Computed values

TiCo8 (space group I4/mmm), -2.4% uniaxial deformation along [001] by MEAM (force field) -> atomic volume 11.3 Å³/atom
ScNi2TaO6 (space group R3) by DFT (PBEsol) -> atomic volume 10.5 Å³/atom
Cs2ScI5 (space group P4/mmm), -0.75% uniaxial deformation along [001] by MS-PBEl -> atomic volume 56.0 Å³/atom
C2H8MgN2O4S2 (space group P2_1/c), at 8 GPa by HSE06+D3 -> atomic volume 9.2 Å³/atom
C8H4N2S2 (space group P2_1/c), at 4 GPa by rVV10 -> atomic volume 9.9 Å³/atom; vs measured: C8H4N2S2 (P21/c) at ambient pressure: volume = 11.69 Å³/atom (153 K, diffraction)
FeCu7 (space group Fm-3m) by DFT (r2SCAN) (remark: not the ground state) -> atomic volume 11.6 Å³/atom
Hf2Te3OCl4 (space group Cm) by r2SCAN+D3(BJ) -> atomic volume 25.9 Å³/atom
In3PAsSb (space group Pm) by PET-OMAD-S (machine-learned potential) -> atomic volume 29.2 Å³/atom
Zn2CdSnO4 (space group Imm2) by SevenNet-0 (machine-learned potential) -> atomic volume 17.1 Å³/atom
Lu6Se5 (space group C2/m), +0.8% equibiaxial strain in (001) by DFT (r2SCAN) -> atomic volume 23.4 Å³/atom
USn2 (space group Cmmm) by DFT (PBEsol) -> atomic volume 24.0 Å³/atom
C2Cl4N3P (space group Cmcm) by DFT (LDA) -> atomic volume 16.6 Å³/atom
HfTiFe3P2 (space group R3m) by DFT (PBEsol) -> atomic volume 12.4 Å³/atom
Sc2TiAs3 (space group P-3m1) by MACE-MPA-0 (machine-learned potential) -> atomic volume 19.3 Å³/atom
Dy2IrRu3Si4 (space group C222) by MACE-MPA-0 (machine-learned potential) -> atomic volume 16.8 Å³/atom
Hg4Zn2Se5Te (space group P3m1) by DFT (r2SCAN) (remark: doubtful) -> atomic volume 28.3 Å³/atom